In the lab, BiFeO3 (R3c) shows an ordered moment of 3.9 μB (for Fe, give or take 0.2, including the spin that spreads onto neighbouring oxygen, at 5 K, by inelastic neutron scattering, on a single crystal). When rhombohedral bismuth ferrite (space group R3c, #161) ((0001)-plane biaxial strain: +3.6%) is calculated with WC, the mh* (harmonic average over directions) is 3.660 m0 and the maximum local spin moment is 3.601 Bohr magnetons.
We ran GGA-PBE on Sn2GeSiO6 (space group R3) and found that its mh* (harmonic average over directions) is 0.500 m0.
When cubic ordered Sn₀.₅Si₀.₅O₂ (space group F4̄3m, #216) is calculated with LAK (remark: doubtful), the mh* (harmonic average over directions) is 2.622 m0.
When Na4H3F (space group Pm-3m) (+1% uniaxial strain along [110], other dimensions held) is calculated with GGA-PBEsol (remark: doubtful), the mh* (harmonic average over directions) is 1.399 m0.
When tetragonal ordered Mg₀.₅Hg₀.₅Br₂ (space group P4̄m2, #115) is calculated with PBE+D3, the mh* (harmonic average over directions) is 1.201 m0.
When alpha-chromia is calculated with GGA-PBEsol (remark: doubtful), the mh* (harmonic average over directions) is 2.477 m0.
We ran GGA-PBE on rhombohedral Mg₃PbSe₂Te₂ (space group R3m, #160) and found that its mh* (harmonic average over directions) is 0.358 m0.
When trigonal scandium yttrium aluminum oxide (ScYAl₂O₆) (space group P3̄m1, #164) is calculated with GGA-PBEsol, the mh* (harmonic average over directions) is 1.166 m0.
When an ultrathin sheet of BiIn₃Se₃Te₃ is calculated with GGA-PBEsol (remark: doubtful: the gap is so narrow that the bands may be inverted), the mh* (harmonic average over directions) is 0.382 m0.
We ran GGA-PBEsol on beta-quartz silica (remark: doubtful) and found that its mh* (harmonic average over directions) is 2.957 m0.
We ran GGA-PBE on cubic ordered Mg₀.₇₅Cd₀.₂₅O (space group Pm3̄m, #221) ((111)-plane biaxial strain: -1.5%) (remark: doubtful) and found that its mh* (harmonic average over directions) is 0.725 m0.
When an ultrathin sheet of ordered GaSe₀.₅S₀.₅ is calculated with GGA-PBE (remark: doubtful), the mh* (harmonic average over directions) is 2.877 m0.
When tetragonal lead hafnium titanium oxide (Pb₂HfTiO₆) (space group I4/m, #87) is calculated with GGA-PBE (remark: doubtful), the mh* (harmonic average over directions) is 0.720 m0.
When orthorhombic CHf₂O₆ (space group C222, #21) is calculated with mBJ (remark: doubtful), the mh* (harmonic average over directions) is 3.175 m0.
When monoclinic Hg₃S₂Se (space group C2, #5) is calculated with r2SCAN+rVV10, the mh* (harmonic average over directions) is 1.101 m0.
In the lab, HgS (P3221) shows a C11 of 35 GPa (α (cinnabar)) and a C12 of 7.02 GPa (cinnabar, single crystal). We ran PBE+D3(BJ) on α-mercury sulfide and found that its mh* (harmonic average over directions) is 1.058 m0, its VRH shear modulus G is 13.96 GPa, its E_VRH is 34.56 GPa, its second-order elastic constant C11 is 37.18 GPa and its second-order elastic constant C12 is 8.60 GPa.
When tetragonal hafnium titanium zirconium oxide (HfTiZr₂O₈) (space group P4̄2m, #111) (under uniaxial strain of +3% in the [001] direction) is calculated with r²SCAN (remark: doubtful), the mh* (harmonic average over directions) is 2.916 m0.
We ran LDA on monoclinic indium gallium aluminum oxide (In₂GaAlO₆) (space group Cm, #8) (remark: doubtful) and found that its mh* (harmonic average over directions) is 3.412 m0.
When CoCO3 (space group R-3c) is calculated with LAK (remark: doubtful), the mh* (harmonic average over directions) is 4.462 m0.
We ran GGA-PBE on rhombohedral ordered Mg₀.₅Zn₀.₅O (space group R3̄m, #166) and found that its mh* (harmonic average over directions) is 1.165 m0.
We ran GGA-PBEsol on monoclinic barium lanthanum silver sulfide (Ba₂LaAg₅S₆) (space group C2/m, #12) ((001)-plane biaxial strain: +2.4%) and found that its mh* (harmonic average over directions) is 0.739 m0, its strain-induced change in total energy is 7.853 meV/atom and its avg. in-plane stress (+ = tension) is 2.248 GPa.
When rhombohedral ordered Ge₀.₁₂₅Si₀.₈₇₅ (space group R3m, #160) ((0001) plane strained biaxially by +1.6%, remaining dimensions unchanged) is calculated with GGA-PBEsol, the mh* (harmonic average over directions) is 0.207 m0, the strain-induced change in total energy is 7.210 meV/atom and the avg. in-plane stress (+ = tension) is 3.426 GPa.
When rhombohedral ordered Mg₀.₂Zn₀.₈S (space group R3m, #160) ((0001)-plane biaxial strain: +1.5%) is calculated with PBE+D3(BJ), the mh* (harmonic average over directions) is 0.464 m0.
When cubic C₆Cs₂IrLiN₆ (space group Fm3̄m, #225) ((001)-plane biaxial strain: +2.4%) is calculated with LDA (remark: doubtful), the mh* (harmonic average over directions) is 1.886 m0.
When orthorhombic tin zirconium titanium oxide (Sn₂ZrTiO₆) (space group Pmm2, #25) is calculated with r²SCAN (remark: doubtful), the mh* (harmonic average over directions) is 0.515 m0.
We ran GGA-PBEsol on tetragonal Bi₂Cl₂OSe (space group P4̄m2, #115) and found that its mh* (harmonic average over directions) is 0.643 m0.
We ran r²SCAN on cubic perovskite calcium hafnate (space group Pm3̄m, #221) (under 1.5 GPa pressure) (remark: doubtful) and found that its mh* (harmonic average over directions) is 1.254 m0.
When demicheleite-(Br) (bismuth sulfobromide) (space group Pnma, #62) (under uniaxial strain of +1.2% in the [010] direction) is calculated with LDA (remark: doubtful), the mh* (harmonic average over directions) is 1.122 m0.
When tetragonal cesium indium chloride (CsInCl₄) (space group P4₂/nmc, #137) (under 4 GPa pressure) is calculated with GGA-PBEsol (remark: doubtful), the mh* (harmonic average over directions) is 1.128 m0.
When a sheet of WSeTe (+1% biaxial strain in its plane) is calculated with r2SCAN+D3(BJ), the mh* (harmonic average over directions) is 0.478 m0, the strain-induced change in total energy is 2.771 meV/atom and the average in-plane stress (tensile positive) is 1.284 N/m.
When hexagonal CF₅Y₃ (space group P6̄2m, #189) (under 2 GPa pressure) is calculated with GLLB-SC (remark: doubtful), the mh* (harmonic average over directions) is 0.779 m0.
When trigonal GaIn₃SSe₃ (space group P3m1, #156) is calculated with r²SCAN, the mh* (harmonic average over directions) is 0.239 m0.